We ran PBE+D3(BJ) on SeSiSr$_{3}$ [P3m1] (at 4 GPa) (remark: doubtful) and found that its directionally averaged hole effective mass (harmonic mean) is 0.345 m_0.
We ran r2SCAN meta-GGA on HfN$_{4}$Nb$_{2}$V [P2/m] (same cell size and shape as HfTaNb$_{2}$N$_{4}$) and found that its computed bandgap is 0.00 eV.
We ran DFT (PBE) on Sc$_{2}$Si$_{2}$Sr [P4mm] and found that its formation energy is -0.32 eV/atom.
When a 2D form of Se$_{4}$SnV (uniaxially strained in-plane by -1%, normal to a shortest lattice vector) is calculated with DFT (PBEsol), the near-Fermi-level density of states (DOS, window half-width ≈ 0.2 eV) is 0.452 states/eV per atom, the elastic strain energy is 0.834 meV per atom and the 2D uniaxial stress σ (positive in tension) is -0.659 N/m.
When CuF$_{8}$FeK$_{4}$ [P4/mmm] is calculated with r2SCAN meta-GGA, the net magnetization is 0.36 Bohr magnetons per atom.
When ZnSnF$_{6}$ (zinc hexafluorostannate) [Pm] ((100)-plane biaxial strain: -4.5%, cell clamped out of plane) is calculated with r2SCAN+rVV10, the elastic strain energy is 26.83 meV per atom and the half-trace of the in-plane stress tensor (compression negative) is -7.835 GPa.
We ran r2SCAN meta-GGA on a 2D form of HfS$_{4}$Zr and found that its ionization potential (IP) is 6.77 eV.
When CrSe$_{2}$ (chromium diselenide) [Pa$\bar{3}$] is calculated with MACE-MPA-0 (machine-learned potential) (remark: doubtful: it includes the strain energy of another functional's geometry), the E − E_1T is 52.97 meV per atom.
When AsBiIP [P3m1] (same cell size and shape as BiSbPI) is calculated with DFT-LDA, the near-Fermi-level density of states (DOS, window half-width ≈ 0.4 eV) is 0.432 states/eV per atom.
When HfN$_{2}$Zr [Pmmn] (uniaxially strained by -2.25% along [010]) is calculated with DFT-LDA, the computed bandgap is 0.00 eV.
When Al$_{3}$InSb$_{4}$ [P$\bar{4}$3m] is calculated with GW (G0W0 from PBE), the computed bandgap is 1.24 eV.
When ZrHfC2 [P4/mmm] is calculated with PET-OMat-S (machine-learned potential), the second-order elastic constant C$_{44}$ is 148.6 GPa, the polycrystalline Poisson's ratio ν (Hill average) is 0.215, the longitudinal sound speed in the polycrystalline material is 6.822 km s⁻¹, the transverse sound velocity v$_{t}$ of the polycrystalline aggregate is 4.111 km s⁻¹ and the Debye temperature (elastic) is 578.7 K.
When B$_{2}$FeNi [Pmn2$_{1}$] (biaxially strained by +1% in the (001) plane) is calculated with PET-OMAD-S (machine-learned potential), the volume per atom is 7.8 A^3/atom.
When C$_{12}$LiMg [P6/mmm] is calculated with PET-MAD-S 1.6 (machine-learned potential), the formation energy is 0.02 eV/atom.
When NiPd [R$\bar{3}$m] (uniaxially strained by -0.5% along [11$\bar{2}$0]) is calculated with DFT (PBE), the average lateral strain is 0.157 %.
When AlPO$_{4}$ (aluminium phosphate) [I$\bar{4}$] ((001)-plane biaxial strain: +2%, cell clamped out of plane) is calculated with DFT (PBEsol) (remark: without LO-TO splitting), the highest optical phonon frequency at Γ is 1102 1/cm.
When S$_{4}$SnTi [P3m1] (at 1.5 GPa) is calculated with GLLB-SC, the directionally averaged hole effective mass (harmonic mean) is 0.700 m_0.
We ran MACE-MPA-0 (machine-learned potential) on PbSr [Cmcm] and found that its volume per atom is 37.2 A^3/atom. As measured, it has a volume of 35.66 Å³/atom (diffraction).
When BaHf$_{2}$O$_{6}$Pb [Pmm2] is calculated with DFT (PBE) (remark: doubtful: it includes the strain energy of another functional's geometry), the formation energy is -2.91 eV/atom.
When GeSi3C3Sn [Pm] (at 2.5 GPa) is calculated with DFT-LDA, the length of lattice vector a is 5.605 Å, the b is 3.291 Å, the lattice parameter c is 5.823 Å, the ρ is 4.818 g/cm³, the average nearest-neighbor distance ⟨d$_{NN}$⟩ is 1.958 Å and the minimum first-shell distance around C is 1.857 Å.
When Pt$_{2}$TlZn [P4/mmm] is calculated with DFT-LDA (remark: doubtful: it includes the strain energy of another functional's geometry), the formation energy is -0.19 eV/atom.
When Y3ScO6 [R-3] is calculated with DFT (PBEsol), the E − E(P3m1) is -91.82 meV per atom.
We ran r2SCANh on HfO$_{6}$Pb$_{2}$Ti [Pmm2] (biaxially strained by +0.8% in the (001) plane) (remark: doubtful: the step to a band edge, which was taken from another method's bands, may not hold here) and found that its computed bandgap is 3.49 eV.
We ran HSE06 hybrid DFT on Pb2ZrTiO6 [P4mm] (-2.4% biaxial strain in the (001) plane) and found that its computed smallest valence-to-conduction band gap at the same k-point is 3.847 eV.